First-principles data

Task: estimate the HSE06 result for B6 Si1 (space group Pm-3m) (remark: from a calculation that gave no moduli).
Answer: C11 437 GPa, C12 21.0 GPa, C13 21.0 GPa, C33 437 GPa, C44 -11.3 GPa and C66 -11.3 GPa

As measured, C1 Ni1 O3 (R-3c) has a volume of 9.05 Å³/atom (diffraction).
Task: estimate the r²SCAN0 result for C1 Ni1 O3 (space group R-3c).
Answer: volume per atom 8.9 A^3/atom

Measurements on Cu1 P2 (P21/c) find a = 5.8, b = 4.806, c = 7.526 Å (X-ray diffraction, on the paper's own axes).
Q: What does r2SCAN give for Cu1 P2 (space group P21/c)?
A: The length of lattice vector a is 5.769 angstrom, the unit cell dimension b is 4.793 angstrom, the c is 7.506 angstrom and the beta is 112.53 deg.

Experiment gives EuTiO3 (Pm-3m) a = 3.904 Å (cubic perovskite).
Task: estimate the rVV10 result for EuTiO3 (space group Pm-3m).
Answer: length of lattice vector a 3.936 angstrom

Experimentally, SnS2 (P-3m1) has a band gap of 2.21 eV (single crystal, grown by chemical vapor transport).
Task: estimate the LAK result for berndtite (SnS2) (space group P-3m1) (geometry optimized at the r²SCAN+rVV10 level).
Answer: computed band gap E_g 2.12 eV

Task: estimate the optB88-vdW result for orthorhombic TbMnO3.
Answer: heat of formation -2.94 eV/atom

In the lab, Mn2Sb (P4/nmm) shows a volume of 18.17 Å³/atom (diffraction).
Task: estimate the PBE result for tetragonal Mn2Sb (space group P4/nmm).
Answer: volume per atom 16.5 A^3/atom

Q: What does HSE06 give for SrIn2As2 (space group P63/mmc)?
A: The computed E_g^dir is 0.19 eV.

In experiments on Os2 Si3 (Pbcn), the formation enthalpy is -49.5 kcal/mol (298 K).
Q: What does r²SCAN+rVV10 give for Os2 Si3 (space group Pbcn)?
A: The heat of formation is -0.45 eV/atom.

Experiment gives CdGeP2 (I-42d) a = 5.74 Å.
Task: estimate the MS2 result for chalcopyrite CdGeP2.
Answer: length of lattice vector a 5.740 angstrom and c 10.786 angstrom

In the lab, HoAu2 (I4/mmm) shows a = 3.677, c = 8.94 Å (MoSi2 type).
Task: estimate the PBE+D3 result for HoAu2 (space group I4/mmm).
Answer: length of lattice vector a 3.673 angstrom and c 8.950 angstrom

Task: estimate the B3LYP result for Heusler Ru2TiSi.
Answer: heat of formation -1.04 eV/atom

Q: What does r2SCAN give for scheelite ZrGeO4?
A: The energy required to separate the solid into free neutral atoms is 6.26 eV/atom.

In experiments on SrF2 (Fm-3m), the C44 is 31.9 GPa (298 K, ultrasonic pulse superposition).
Q: What does BLYP give for strontiofluorite (SrF2)?
A: The C33 is 113 GPa, the C44 is 27.1 GPa and the C66 is 27.1 GPa.

Task: estimate the r2SCAN result for Ni3V2O8 (space group Cmce).
Answer: energy required to separate the solid into free neutral atoms 5.51 eV/atom

As measured, AgGaS2 (I-42d) has a band gap of 2.64 eV (optical absorption edge).
Task: estimate the r²SCAN0 result for chalcopyrite AgGaS2 (space group I-42d).
Answer: computed band gap E_g 3.31 eV

In experiments on B2S3 (P21/c), the volume is 20.04 Å³/atom (diffraction).
Q: What does optB88-vdW give for monoclinic B2S3 (space group P21/c)?
A: The volume per atom is 19.8 A^3/atom.

Experimentally, CdCO3 (R-3c) has a bulk modulus of 97 GPa.
Q: What does r²SCAN, Reuss's bound, as under hydrostatic pressure give for otavite (CdCO3)?
A: The compression modulus is 100 GPa.

Experimentally, LuIr (Pm-3m) has a formation enthalpy of -171 kJ/mol (298 K, high temperature calorimetry).
Q: What does RPA give for B2 LuIr (space group Pm-3m) (on the r2SCAN structure)?
A: The heat of formation is -0.90 eV/atom.

In the lab, Cs2AgBiCl6 (Fm-3m) shows a C44 of 8.55 GPa (single crystal, 293 K, Brillouin light scattering).
Q: What does rVV10 give for Cs2AgBiCl6 double perovskite (space group Fm-3m)?
A: The C33 is 52.3 GPa, the C44 is 7.6 GPa and the C66 is 7.6 GPa.

Experiment gives ZrSi (Pnma) a formation enthalpy of -37 kcal/mol (FeB type, 298 K).
Q: What does PBE+D3 give for α-ZrSi (space group Pnma)?
A: The heat of formation is -1.04 eV/atom.

Experimentally, BaMoO4 (I41/a) has a bulk modulus of 56 GPa (scheelite, high-pressure synchrotron powder X-ray diffraction).
Task: estimate the optB86b-vdW result for scheelite-type BaMoO4 (space group I41/a).
Answer: compression modulus 64 GPa

Measurements on CrO2 (P42/mnm) find a saturation moment per atom of 0.6667 μB (rutile, powder, 10 K, magnetometry).
Task: estimate the revPBE+D3 result for rutile CrO2 (space group P42/mnm).
Answer: net magnetic moment μ 0.67 μ_B/atom

Task: estimate the rev-vdW-DF2 result for Cs1 Te3 Tm1 Zn1 (space group Cmcm).
Answer: heat of formation -1.09 eV/atom